| Compound | Symmetry | Functional | Result | experiment |
|---|---|---|---|---|
| orthorhombic SnI₂F₂ | Cmce | HSE06 with spin-orbit coupling | HSE06+SOC band gap 1.03 eV; HSE06 spin splitting at the valence band maximum 0.000 meV; Rashba parameter at the valence band maximum (HSE06) 0.00 eV Å; spin splitting at the bottom of the conduction band with the HSE06 hybrid functional 0.000 meV; HSE06 Rashba coefficient αR at the CBM 0.00 eV Å; valley splitting energy at the top of the valence band with the HSE06 hybrid functional 0.000 meV | - |
| half-Heusler LiMgBi | F-43m | HSE06 with spin-orbit coupling | HSE06+SOC band gap 0.53 eV; HSE06 valence-band split-off gap Δso 2.276 eV; HSE06 spin splitting at the valence band maximum 0.000 meV; spin splitting at the bottom of the conduction band with the HSE06 hybrid functional 0.000 meV; HSE06 Rashba coefficient αR at the CBM 0.00 eV Å; valley splitting energy at the top of the valence band with the HSE06 hybrid functional 0.000 meV | band gap 0.4 eV (antifluorite type) |
| tetragonal CsNaS | P4/nmm | HSE06 with spin-orbit coupling | HSE06+SOC band gap 3.43 eV; HSE06 spin splitting at the valence band maximum 0.000 meV; Rashba parameter at the valence band maximum (HSE06) 0.00 eV Å; spin splitting at the bottom of the conduction band with the HSE06 hybrid functional 0.000 meV; HSE06 Rashba coefficient αR at the CBM 0.00 eV Å; valley splitting energy at the top of the valence band with the HSE06 hybrid functional 0.000 meV | - |
| BiZnO2Cl | P21/m | HSE06 with spin-orbit coupling | HSE06+SOC band gap 4.32 eV; HSE06 spin splitting at the valence band maximum 0.000 meV; Rashba parameter at the valence band maximum (HSE06) 0.00 eV Å; spin splitting at the bottom of the conduction band with the HSE06 hybrid functional 0.000 meV; HSE06 Rashba coefficient αR at the CBM 0.00 eV Å; valley splitting energy at the top of the valence band with the HSE06 hybrid functional 0.000 meV | - |
| hexagonal TlLaSe₂ | P6₃/mmc | HSE06 with spin-orbit coupling | HSE06+SOC band gap 2.12 eV; HSE06 spin splitting at the valence band maximum 0.000 meV; Rashba parameter at the valence band maximum (HSE06) 0.00 eV Å; spin splitting at the bottom of the conduction band with the HSE06 hybrid functional 0.000 meV; HSE06 Rashba coefficient αR at the CBM 0.00 eV Å; valley splitting energy at the top of the valence band with the HSE06 hybrid functional 0.000 meV | - |
| vacancy-ordered double perovskite Cs2PdBr6 | Fm-3m | HSE06 with spin-orbit coupling | HSE06+SOC band gap 1.64 eV; HSE06 spin splitting at the valence band maximum 0.000 meV; Rashba parameter at the valence band maximum (HSE06) 0.00 eV Å; spin splitting at the bottom of the conduction band with the HSE06 hybrid functional 0.000 meV; HSE06 Rashba coefficient αR at the CBM 0.00 eV Å; valley splitting energy at the top of the valence band with the HSE06 hybrid functional 0.000 meV | band gap 1.58 eV (single crystal, diffuse reflectance) |
| orthorhombic AuGaTe₂ | Ibam | HSE06 with spin-orbit coupling | HSE06+SOC band gap 0.32 eV; HSE06 spin splitting at the valence band maximum 0.000 meV; Rashba parameter at the valence band maximum (HSE06) 0.00 eV Å; spin splitting at the bottom of the conduction band with the HSE06 hybrid functional 0.000 meV; HSE06 Rashba coefficient αR at the CBM 0.00 eV Å; valley splitting energy at the top of the valence band with the HSE06 hybrid functional 0.000 meV | - |
| cubic Na₂CuSb | F4̄3m | HSE06 with spin-orbit coupling | HSE06+SOC band gap 0.42 eV; HSE06 valence-band split-off gap Δso 0.585 eV; HSE06 spin splitting at the valence band maximum 0.000 meV; spin splitting at the bottom of the conduction band with the HSE06 hybrid functional 0.000 meV; HSE06 Rashba coefficient αR at the CBM 0.00 eV Å; valley splitting energy at the top of the valence band with the HSE06 hybrid functional 0.000 meV | - |